Calculated properties

We ran r2SCAN on As substituting for Ge in ilmenite-type ZnGeO3 (R-3) (1 in 8) and found that its cell length a is 4.992 Å, its unit-cell parameter c is 13.88 Å, its average distance from the dopant site to its 6 nearest neighbors is 1.968 Å and its volume change per atom is 1.283 %.
We ran HSE06 on an Al atom occupying a Zn lattice site (Al_{Zn}) in Zn2SiO5 (Cm, No. 8) (1 in 8) and found that its cell length a is 7.925 Å, its unit-cell edge length b is 10.96 Å, its unit-cell parameter c is 5.079 Å, its average distance from the dopant site to its 4 nearest neighbors is 1.779 Å and its volume change per atom is 0.549 %.
When Mg substituting for Bi in LaCu2BiO2Te2 (P4mm) (1 in 4) is calculated with r2SCAN, the cell length a is 4.089 Å, the unit-cell parameter c is 9.600 Å, the average distance from the dopant site to its 4 nearest neighbors is 2.099 Å and the volume change per atom is 0.056 %.
We ran PBEsol on BaSi2 (Cmmm, No. 65) and found that its cell length a is 4.118 Å, its unit-cell edge length b is 7.113 Å, its unit-cell parameter c is 5.001 Å, its theoretical density is 4.387 g/cm3, its mean nearest-neighbor separation is 2.731 Å and its avg. distance from Si to its 3 NNs is 2.374 Å. Experiment gives BaSi2 (orthorhombic BaSi2 type, Pnma) a density of 3.68 g/cm³.
We ran r2SCAN on MgScGa6 (P4/mmm, No. 123) and found that its cell length a is 5.835 Å and its unit-cell parameter c is 4.058 Å.
We ran r2SCAN on KRuO3 (R-3m, No. 166) and found that its cell length a is 5.371 Å, its unit-cell parameter c is 17.09 Å, its theoretical density is 4.392 g/cm3, its mean nearest-neighbor separation is 2.122 Å and its avg. distance from Ru to its 6 NNs is 1.945 Å.
When Mg4TiPt5 (P4/mmm, No. 123) is calculated with r2SCAN, the cell length a is 2.975 Å, the unit-cell parameter c is 17.56 Å, the theoretical density is 11.97 g/cm3, the mean nearest-neighbor separation is 2.718 Å and the minimum distance between any two atoms is 2.694 Å.
When Chevrel-phase SrMo6S8 is calculated with r2SCAN (remark: doubtful: the cell's symmetry or starting geometry may have kept it from a lower structure), the cell length a is 9.290 Å and the unit-cell parameter c is 11.62 Å. When it is measured, a = 9.204, c = 11.539 Å (diffraction).